With PET-OMAD-S (machine-learned potential), we obtain for LiCu2Zn intermetallic (Fm-3m) a volume of 12.1 Å3/atom. Experiment gives CdTe (F-43m) a volume of 34.01 Å³/atom (diffraction). Calculations on the cadmium telluride CdTe with DFT (PBE) yield a volume of 36.3 Å3/atom. With PET-OMat-S (machine-learned potential), we obtain for perovskite MgCNi3 (-1.2% (001) biaxial strain) a volume of 10.9 Å3/atom. With PET-OMAD-S (machine-learned potential), we obtain for CdPt intermetallic (P-6m2) a volume of 16.8 Å3/atom. With DFT-LDA, we obtain for MoAu (Pm-3m) a volume of 15.9 Å3/atom. In experiments on unstrained MgBe2N2 (P-3m1), the volume is 7.70 Å³/atom (diffraction). With PET-MAD-S 1.6 (machine-learned potential), we obtain for the magnesium beryllium nitride MgBe2N2 (P-3m1) (ε_[0001] = +1%, uniaxial) a volume of 7.6 Å3/atom. When CuAlO2 (R-3m) at ambient pressure is measured, the volume is 10.04 Å³/atom (diffraction). With DFT (PBE), we obtain for delafossite CuAlO2 (R-3m) (under 16 GPa) a volume of 9.5 Å3/atom. Calculations on AlBAs2 (R3m) (+0.8% (0001) biaxial strain) with DFT (PBEsol) yield a volume of 18.4 Å3/atom. As measured, CaC2 (P-1) has a volume of 16.32 Å³/atom (diffraction). Calculations on CaC2-I (I4/mmm) with r2SCAN meta-GGA yield a volume of 16.0 Å3/atom. Calculations on the tin cadmium selenide SnCdSe2 (R-3m) with revPBE yield a volume of 26.8 Å3/atom. Measurements on NiZn (P4/mmm) find a volume of 12.19 Å³/atom (diffraction). Calculations on L10 NiZn with PET-OMat-S (machine-learned potential) yield a volume of 12.0 Å3/atom. Experimentally, NbH2 (Fm-3m) has a volume of 7.92 Å³/atom (diffraction). Calculations on fluorite-type NbH2 (Fm-3m) with PET-OMat-S (machine-learned potential) yield a volume of 8.0 Å3/atom. As measured, CuSn (P63/mmc) has a volume of 19.33 Å³/atom (diffraction). With PET-OMat-S (machine-learned potential), we obtain for NiAs-type CuSn a volume of 19.4 Å3/atom. Calculations on ordered Cd0.5Zn0.5Se (P-4m2) (ε_[001] = -3%, uniaxial) with PBE+D3 yield a volume of 25.6 Å3/atom. Calculations on the molybdenum aluminum nitride MoAlN2 (P3m1) with r2SCAN meta-GGA yield a volume of 11.1 Å3/atom. Measurements on CdCl2 (R-3m) find a volume of 24.94 Å³/atom (diffraction). Calculations on the cadmium chloride CdCl2 (R-3m) with PBE+D3(BJ) yield a volume of 25.0 Å3/atom. With GFN1-xTB (tight binding), we obtain for zinc-blende Si0.5Ge0.5 a volume of 23.1 Å3/atom. In the lab, AgIn2 (I4/mcm) shows a volume of 22.17 Å³/atom (diffraction). With revPBE, we obtain for φ-AgIn2 (I4/mcm) a volume of 24.1 Å3/atom. Experiment gives LiC (Immm) a volume of 11.99 Å³/atom (diffraction). Calculations on LiC (Immm) with DFT (PBEsol) yield a volume of 11.6 Å3/atom. With DFT (PBEsol), we obtain for AlB2N2P (P3m1) a volume of 9.5 Å3/atom. As measured, unstrained MgMoN2 (P63/mmc) has a volume of 9.68 Å³/atom (298 K, diffraction). With DFT (PBE), we obtain for the magnesium molybdenum nitride MgMoN2 (P63/mmc) (+2% (0001) biaxial strain) a volume of 10.3 Å3/atom. Calculations on CsK2Bi (Fm-3m) with AM05 yield a volume of 42.4 Å3/atom. Experiment gives unstrained SiC (F-43m) a volume of 10.35 Å³/atom (diffraction). With SCAN, we obtain for 3C-SiC (F-43m) (+3% (110) biaxial strain) a volume of 10.8 Å3/atom. With DFT (PBEsol), we obtain for Ti2MoAl5 (P4/mmm) a volume of 15.3 Å3/atom. As measured, LiNi2Sn (Fm-3m) has a volume of 13.25 Å³/atom (diffraction). Calculations on Heusler LiNi2Sn with r2SCAN meta-GGA yield a volume of 13.1 Å3/atom. With DFT (PBE), we obtain for D022 NbAl3 (I4/mmm) (under 15 GPa) a volume of 14.5 Å3/atom. Experiment gives Pb (Fm-3m) a volume of 30.32 Å³/atom (diffraction). Calculations on Pb (Fm-3m) with MS2 yield a volume of 29.8 Å3/atom. With DFT (PBEsol), we obtain for ordered Ga0.5Al1.5NAs (P-4m2) a volume of 16.0 Å3/atom. When NbRh (P4/mmm) is measured, the volume is 15.38 Å³/atom (diffraction). With DFT-LDA, we obtain for NbRh (P4/mmm) a volume of 15.0 Å3/atom. In the lab, Li2Te (Fm-3m) at ambient pressure shows a volume of 22.93 Å³/atom (diffraction). With r2SCAN+rVV10, we obtain for antifluorite Li2Te (under 1.5 GPa) a volume of 21.7 Å3/atom. Measurements on NiGa (Pm-3m) find a volume of 12.09 Å³/atom (diffraction). With DFT (PBEsol), we obtain for B2 NiGa (Pm-3m) a volume of 11.9 Å3/atom. With DFT (PBEsol), we obtain for B6As (R-3m) a volume of 9.2 Å3/atom.